As measured, MoB (I41/amd) has a formation enthalpy of -103.9 kJ/mol, or -0.5384 eV/atom (powder, 298 K). molybdenum monoboride [I4_1/amd] was studied in PBEsol, where its energy of formation equals -0.6 eV per atom.
YGa7Se20 [Cm] was studied in rev-vdW-DF2, where its density equals 4.99 g/cm³ and its energy above competing phases equals 59 meV/atom.
Within r²SCAN+rVV10, Ba2Pd2Ge [Fdd2] is found to have a net moment of 0.0 μB per atom.
Within r²SCANh, Y7InCr8Te8O48 [P-1] is found to have a volume of 12 Å³ per atom.
Within r2SCAN, SrHf(BO3)2 [R-3] is found to have a calculated band gap of 5.9 eV.
a Eu3InN(1 1 0) slab [Pm-3m] was studied in r2SCAN, where its surface energy equals 0.8 J/m².
Y4ThN4 [R-3m] was studied in r2SCAN, where its bulk modulus equals 122 GPa.
Cu2HgGeSe3S [Cm] was studied in r²SCAN+rVV10, where its shear modulus equals 25 GPa and its Young's modulus equals 66 GPa.
Sm2Cr2C3 [C2/m] was studied in r2SCAN (remark: 4f moments left out), where its largest atomic moment equals 0.79 μB, its magnetisation equals 0.00 T, its size of the spin polarisation at Fermi level equals 0.00 % and its lead of parallel spins over the best other order equals -12 meV per magnetic atom.
Within DD-r²SCANH with spin-orbit coupling, Tl2GeTeO6 [R3] is found to have a calculated band gap of 3.8 eV.
BiMg4Ga7Sn4N16 [I-4] was studied in HSE06 with spin-orbit coupling, where its share of Rashba's pattern in the conduction edge's spins in HSE06 equals 0.00 %, its valley splitting of the valence edge in HSE06 equals 0.000 meV and its excess of the least direct gap over the band gap with spin-orbit coupling in HSE06 equals 1.41 eV.
a Zr4PdSi(1 0 2) slab [P4/mcc] was studied in r2SCAN, where its surface energy equals 2.0 J/m².
Within r2SCAN, NiAl15Ge16O48 [C2] is found to have an energy of formation of -2.4 eV per atom.
Gd3InO6 [R-3] was studied in HSE06, where its calculated band gap equals 5.0 eV.
Measurements on Al2O3 (Pna21) find a formation enthalpy of -1666.5 kJ/mol (κ, 298 K). Al2O3 [Pna21] was studied in r2SCAN, where its energy of formation equals -3.3 eV per atom.
Within r2SCAN, CsSbS2 [P2_1/c] is found to have a bulk modulus of 16 GPa.